Q: What does r2SCAN+rVV10 give for neutral antisite cobalt on the scandium sublattice in cubic ScCo4Zn in F-43m (periodic cell with 24 atoms)?
A: The DOS within ~0.4 eV of E_F is 0.887 states/eV per atom, the spin polarization near E_F is -59.85 %, the total magnetic moment per cell is 27.34 μB and the largest single-site spin moment (m_max) is 2.058 μB.

Task: estimate the SevenNet-0 (machine-learned potential) result for PuGe3 in Pm-3m (remark: not the ground state).
Answer: volume 17.9 Å^3/atom

Q: What does HSE06 give for substitutional chromium on the aluminum site (site 2 of 2) in monoclinic CaAl2O4 in P21/m (1 of 8 replaced)?
A: The calculated largest spacing between adjacent energy levels near the Fermi level is 5.569 eV, the calculated HOMO-LUMO gap is 5.569 eV, the total magnetic moment per cell is 3 μB and the largest single-site spin moment (m_max) is 2.531 μB.

Task: estimate the SOGGA11-X result for substitutional calcium on the magnesium site in tetragonal MgVO2 in I41/amd (1 of 8 replaced).
Answer: calculated largest spacing between adjacent energy levels near the Fermi level 4.950 eV, calculated HOMO-LUMO gap 4.950 eV, total magnetic moment per cell 0.000 μB and largest single-site spin moment (m_max) 2.637 μB

Task: estimate the PBEsol result for cubic VCr3Pt12 in Im-3m.
Answer: ΔH_mix relative to VPt3 (Pm-3m) and CrPt3 (Pm-3m) -14.39 meV per atom, Voigt–Reuss–Hill shear modulus 122.3 GPa, Young's modulus (Voigt–Reuss–Hill average) 318.5 GPa, frequency of the highest optical mode at Γ in the computed cell 219.0 cm⁻¹, polycrystalline Poisson's ratio ν (Hill average) 0.302 and polycrystalline longitudinal sound velocity 4.847 km/s

Task: estimate the r2SCAN result for substitutional scandium on the nickel site in L12 MnNi3 in Pm-3m (1 of 24 replaced).
Answer: ΔE_sub 0.06 eV

Task: estimate the r2SCAN result for orthorhombic Ti3AuAl2 in Cmmm.
Answer: lattice parameter along the a axis 3.911 Å, lattice constant b 11.82 Å, lattice parameter c 4.175 Å, ρ 6.787 g/cm^3, nearest-neighbor distance averaged over all atoms 2.746 Å and shortest interatomic distance d_min 2.719 Å

Q: What does HSE06 give for substitutional tantalum on the tellurium site in rhombohedral Li2SiTeO6 in R3 (1 of 7 replaced)?
A: The calculated largest spacing between adjacent energy levels near the Fermi level is 4.865 eV, the calculated HOMO-LUMO gap is 0.718 eV, the total magnetic moment per cell is 1 μB and the largest single-site spin moment (m_max) is 0.172 μB.

Q: What does r2SCAN give for tetragonal MgLaPdSi2 in I-4m2?
A: The DOS within ~0.4 eV of E_F is 0.254 states/eV per atom.

Q: What does r2SCAN give for substitutional bromine on the chlorine site in trigonal Ac2NOCl in P3m1 (1 of 9 replaced)?
A: The ΔE_sub is 0.46 eV.

Q: What does OFR2 give for neutral antisite phosphorus on the arsenic sublattice (site 2 of 2) in monoclinic In3PAsSb in Pm (pure-element reservoirs, 24-atom supercell) (remark: doubtful: it includes the strain energy of another functional's geometry)?
A: The formation energy E_f is 0.13 eV.

Task: estimate the HSE06 result for substitutional scandium on the lanthanum site (site 1 of 2) in triclinic La2W2O9 in P-1 (1 of 4 replaced).
Answer: calculated largest spacing between adjacent energy levels near the Fermi level 4.511 eV and calculated HOMO-LUMO gap 4.511 eV

Task: estimate the r2SCAN result for a neutral Se interstitial in Ca5MnSe6 in C2/m (36-atom cell).
Answer: total magnetic moment per cell 15 μB and largest single-site spin moment (m_max) 4.617 μB

Q: What does r2SCAN give for substitutional aluminum on the titanium site (3-fold site) in rhombohedral Ti8C5 in R-3m (1 of 16 replaced)?
A: The lattice parameter along the a axis is 6.114 Å, the lattice parameter c is 14.80 Å, the average distance from the dopant site to its 3 nearest neighbors is 2.147 Å and the ΔV_atom/V_atom is -0.578 %.

Task: estimate the r2SCAN+rVV10 result for a (001)-oriented surface of orthorhombic perovskite ScVO3 (5.0 Å thick film).
Answer: E_vac − E_VBM 4.11 eV

Q: What does r2SCAN+rVV10 give for substitutional chlorine on the oxygen site (4-fold site) in trigonal BaTiAs2O8 in P-3 (1 of 24 replaced)?
A: The total magnetic moment per cell is 1 μB and the largest single-site spin moment (m_max) is 0.257 μB.

Task: estimate the LDA result for the (100) surface of Ba2Sr2P2O in I4/mmm (7.2 Å film).
Answer: workfunction 2.90 eV

Task: estimate the HLE17 result for orthorhombic Mg3Sn5O8 in Cmm2.
Answer: electron effective mass 0.86 m_e

Task: estimate the PET-MAD-S 1.6 (machine-learned potential) result for the (001) surface of YPo in Fm-3m (12.5 Å film).
Answer: surface energy σ -0.03 J/m2

Q: What does r2SCAN give for monoclinic SrMn2F6 in C2/m (remark: not the ground state)?
A: The lattice parameter along the a axis is 10.77 Å, the lattice constant b is 4.082 Å and the lattice parameter c is 7.472 Å.

Task: estimate the PBEsol+D3(BJ) result for Te substituting for Br in KIBr2 in R-3m (1 in 14).
Answer: total magnetic moment per cell 1 μB and largest single-site spin moment (m_max) 0.295 μB

Q: What does HSEsol give for substitutional carbon on the phosphorus site in trigonal Al6N5P in P31m (1 of 6 replaced)?
A: The calculated largest spacing between adjacent energy levels near the Fermi level is 3.302 eV, the calculated HOMO-LUMO gap is 1.007 eV, the total magnetic moment per cell is 1 μB and the largest single-site spin moment (m_max) is 0.356 μB.

Task: estimate the r2SCAN+SOC result for substitutional barium on the calcium site in tetragonal CaHfPd6 in P4/mmm (1 of 4 replaced).
Answer: DOS within ~0.4 eV of E_F 0.449 states/eV per atom

Q: What does evGW0@r2SCAN give for substitutional sulfur on the oxygen site (4-fold site) in rhombohedral Bi3InO6 in R-3 (1 of 24 replaced)?
A: The calculated largest spacing between adjacent energy levels near the Fermi level is 3.103 eV and the calculated HOMO-LUMO gap is 3.103 eV.

Q: What does HSE06 give for substitutional zinc on the lithium site in rhombohedral LiFeTi2O6 in R3 (1 of 4 replaced) (remark: not the ground state)?
A: The calculated largest spacing between adjacent energy levels near the Fermi level is 2.864 eV, the calculated HOMO-LUMO gap is 0.000 eV, the total magnetic moment per cell is 19 μB and the largest single-site spin moment (m_max) is 4.218 μB.

Task: estimate the BEEF-vdW result for rhombohedral SrNiAl2 in R-3m.
Answer: DOS within ~0.4 eV of E_F 0.685 states/eV per atom

Task: estimate the LDA result for monoclinic Sr4Cu3Pd in Pm.
Answer: DOS within ~0.4 eV of E_F 0.508 states/eV per atom

Q: What does BEEF-vdW give for orthorhombic Fe3Co2PtNi6 in Pmm2?
A: The DOS within ~0.4 eV of E_F is 0.790 states/eV per atom, the spin polarization near E_F is -55.83 % and the largest single-site spin moment (m_max) is 2.857 μB.

Task: estimate the r2SCAN result for monoclinic TaPt4 in C2/m.
Answer: lattice parameter along the a axis 8.909 Å, lattice constant b 3.925 Å and lattice parameter c 6.300 Å

Task: estimate the SevenNet-l3i5 (machine-learned potential) result for Fe5Ni6Cu in Cmmm.
Answer: minimum optical phonon frequency ω_min at the Γ point (imaginary modes negative) 109.4 cm⁻¹

Task: estimate the HSE06 result for Na substituting for Zn in ilmenite-type ZnSnO3 in R-3 (1 in 8).
Answer: calculated largest spacing between adjacent energy levels near the Fermi level 3.188 eV, calculated HOMO-LUMO gap 0.000 eV, total magnetic moment per cell 1 μB and largest single-site spin moment (m_max) 0.104 μB
Experiment gives undoped ZnSnO3 (R-3) a band gap of 3.7 eV (powder, optical absorption).

Task: estimate the HSE06 result for a neutral Al vacancy (site 9 of 9) in InAl9Sb10 in P1 (40-atom cell).
Answer: calculated largest spacing between adjacent energy levels near the Fermi level 1.094 eV and calculated HOMO-LUMO gap 0.000 eV